First-principles data

MACE-MPA-0 (machine-learned potential) predicts that ZnInAsSe [R3m, No. 160] has a ΔHf of -0.5 eV atom⁻¹.

r2SCAN+rVV10 gives LaCoNiGa₅ [Imm2, No. 44] a ΔHf of -0.5 eV atom⁻¹.

vdW-DF3-opt2 predicts that BaLaCu2Sb2 [P-3m1] (remark: doubtful: it includes the strain energy of another functional's geometry) has a ΔHf of -0.8 eV atom⁻¹.

PET-OMat-S (machine-learned potential) predicts that LaCu2GeSi [I4mm] has a ΔHf of -0.6 eV atom⁻¹.

DFT-PBEsol predicts that YTaN₂O [Pmc2₁, No. 26] has a ΔHf of -2.0 eV atom⁻¹.

RPA@r2SCAN predicts that CoGe₂ [I4/mcm, No. 140] has a ΔHf of 0.0 eV atom⁻¹.

DFT-PBEsol predicts that Ba2Ag2Bi2SeS5 [Pm] has a ΔHf of -0.9 eV atom⁻¹.

RPA@r2SCAN predicts that AlB₃P₂As₂ [Cmm2, No. 35] has a ΔHf of -0.2 eV atom⁻¹.

DFT-r2SCAN predicts that Li₂ThGeSe₄ [P2/m, No. 10] has a ΔHf of -1.3 eV atom⁻¹.

DFT-HSE06 predicts that HfTaNbC₃ [P3m1, No. 156] (remark: doubtful: it includes the strain energy of another functional's geometry) has a ΔHf of -0.9 eV atom⁻¹.

DFT-PBEsol gives Ba₂LuSbO₆ [Fm3̄m, No. 225] a ΔHf of -2.8 eV atom⁻¹.

SevenNet-l3i5 (machine-learned potential) predicts that TiNbMoRu [F-43m] has a ΔHf of -0.4 eV atom⁻¹.

DFT-PBEsol gives CaPdAuZn [R3m, No. 160] a ΔHf of -0.6 eV atom⁻¹.

DFT-HSE06 gives Mg₄RhAg [P4/mmm, No. 123] a ΔHf of -0.3 eV atom⁻¹.

SevenNet-l3i5 (machine-learned potential) gives Rb₅HBr₃F [Cm, No. 8] a ΔHf of -1.6 eV atom⁻¹.

SevenNet-l3i5 (machine-learned potential) gives CdGa₂O₄ [P4̄2m, No. 111] a ΔHf of -1.6 eV atom⁻¹. Experimentally, CdGa2O4 (Fd-3m) has a formation enthalpy of -1356 kJ/mol (298 K, Kubaschewski's thermochemical tables).

MS2 gives HfCuZn4 [P6/mmm] (remark: doubtful: it includes the strain energy of another functional's geometry) a ΔHf of -0.1 eV atom⁻¹.

MACE-MPA-0 (machine-learned potential) predicts that PtNi₂Si [I4/mcm, No. 140] has a ΔHf of -0.5 eV atom⁻¹.

BLYP predicts that ScIn3AlN5 [R3m] (remark: doubtful: it includes the strain energy of another functional's geometry) has a ΔHf of -0.6 eV atom⁻¹.

DFT-PBEsol predicts that Y₂Pt₃Si [R3̄m, No. 166] has a ΔHf of -1.2 eV atom⁻¹.

DFT-HSE06 gives Cd₂Be₂STe₃ [P3m1, No. 156] a ΔHf of -0.4 eV atom⁻¹.

DFT-PBEsol predicts that Sc₄NiIr₃ [I4/mmm, No. 139] has a ΔHf of -0.9 eV atom⁻¹.

DFT-r2SCAN predicts that MgCdSn2As4 [I-4] has a ΔHf of -0.3 eV atom⁻¹.

DFT-PBEsol gives YSc₃InN₅ [Imm2, No. 44] a ΔHf of -1.5 eV atom⁻¹.

DFT-HSE06 predicts that CuGaSn [F-43m] (remark: doubtful: it includes the strain energy of another functional's geometry) has a ΔHf of 0.0 eV atom⁻¹.

DFT-PBEsol predicts that MgGaP [P4/nmm, No. 129] has a ΔHf of -0.3 eV atom⁻¹.

SCAN gives Sc₂GeS₄ [R3̄m, No. 166] (remark: doubtful: it includes the strain energy of another functional's geometry) a ΔHf of -0.9 eV atom⁻¹.

DFT-HSE06 predicts that CsRbCdZnF6 [F-43m] has a ΔHf of -2.6 eV atom⁻¹.

optPBE-vdW gives Ti₂HfSn [Cmcm, No. 63] a ΔHf of -0.3 eV atom⁻¹.

r2SCAN+SOC predicts that Fr₃CsBr₄F₄ [Amm2, No. 38] (remark: doubtful: it includes the strain energy of another functional's geometry) has a ΔHf of -2.0 eV atom⁻¹.

MACE-MPA-0 (machine-learned potential) predicts that DyAg₃Ga₂ [P6/mmm, No. 191] has a ΔHf of -0.2 eV atom⁻¹.

DFT (LDA) gives Mn₅Rh [P6̄2m, No. 189] (remark: doubtful: it includes the strain energy of another functional's geometry) a ΔHf of 0.0 eV atom⁻¹.